Simulation summary

1. La2SrGeSe2 (space group I4mm): r²SCAN+rVV10 magnetic moment 0.00 μB/atom
2. Mo2WRb2O10 (space group P212121): HSE06, on the structure from r²SCAN, of the electrons alone, at long wavelengths HSE06 refractive index 1.792, optical birefringence from the HSE06 hybrid functional 0.169
3. AlNaSiO4 (space group P1), no spin: r²SCAN+rVV10 mean atomic volume 13.7 A^3/atom; vs experiment: AlNaSiO4 (P32): volume 13.44 Å³/atom (300 K, diffraction)
4. BaCuScTe3 (space group Cmcm), temperature: 300: Boltzmann equation in PET-OMAD, on a structure that the potential relaxed and DFT didn't MLIP-BTE ⟨κ_lat⟩ at 300 K 1.57 W/mK, BTE-calculated κ_latt in the direction of easiest heat flow at 300 K (ML interatomic potential) 2.35 W/mK, κ_L along the lowest-κ direction at 300 K (MLIP, BTE) 0.92 W/mK, ratio of κ_L along the most conductive direction to that along the least conductive at 300 K (Boltzmann transport, ML interatomic potential) 2.56, average lattice thermal conductivity without isotope scattering at 300 K from the Boltzmann transport equation with a machine-learned interatomic potential 1.58 W/mK, mode-averaged relative phonon linewidth ⟨Γ/ω⟩ (MLFF + BTE, 300 K) 3.3 %